Q: What does r2SCAN meta-GGA give for Eu2PdGe (Amm2, No. 38)?
A: The mean atomic volume is 26.1 Å^3/atom.

Task: estimate the r2SCAN+rVV10 result for Na3Np2PuSe6 (C2/m, No. 12).
Answer: mean atomic volume 26.5 Å^3/atom

Q: What does r2SCAN meta-GGA give for La4Rh3Cu (Pmm2, No. 25)?
A: The mean atomic volume is 24.0 Å^3/atom.

Task: estimate the r2SCAN+U result for Ba2MnSi2O7 (C2/c, No. 15).
Answer: mean atomic volume 15.3 Å^3/atom

Task: estimate the r2SCAN+rVV10 result for C14H9BrOS (P21, No. 4).
Answer: mean atomic volume 10.4 Å^3/atom

Q: What does r2SCAN meta-GGA give for CaGaGe (Pnma, No. 62)?
A: The mean atomic volume is 21.6 Å^3/atom.
As measured, CaGaGe (P63/mmc) has a volume of 22.31 Å³/atom (diffraction).

Q: What does r2SCAN meta-GGA give for SrPt4Ag (F-43m, No. 216)?
A: The mean atomic volume is 18.5 Å^3/atom.

Task: estimate the r2SCAN+rVV10 result for C16H8F4I2N2O2 (P-1).
Answer: mean atomic volume 12.3 Å^3/atom
In the lab, it shows a volume of 12.67 Å³/atom (90 K, diffraction).

Q: What does r2SCAN meta-GGA give for Eu2In (Pnma, No. 62)?
A: The mean atomic volume is 33.8 Å^3/atom.
Experiment gives Eu2In (Pnma) a volume of 35.63 Å³/atom (diffraction).

Q: What does r2SCAN meta-GGA give for Y2AuIn8 (P4/mmm, No. 123)?
A: The mean atomic volume is 24.5 Å^3/atom.

Q: What does r2SCAN meta-GGA give for Li8OsO6 (P-1, No. 2)?
A: The mean atomic volume is 8.4 Å^3/atom.

Task: estimate the r2SCAN+U result for Ba2YTi3O8 (P4/mmm, No. 123).
Answer: mean atomic volume 13.0 Å^3/atom

Task: estimate the r2SCAN meta-GGA result for TiRh5Zn2 (I4/mmm, No. 139).
Answer: mean atomic volume 13.7 Å^3/atom

Q: What does r2SCAN meta-GGA give for SrMg2PtIn (I4mm, No. 107)?
A: The mean atomic volume is 24.8 Å^3/atom.

Q: What does r2SCAN meta-GGA give for TiCu3Zn4 (P4/mmm)?
A: The mean atomic volume is 13.3 Å^3/atom.

Q: What does r2SCAN meta-GGA give for ZnInSn (P-1)?
A: The mean atomic volume is 23.1 Å^3/atom.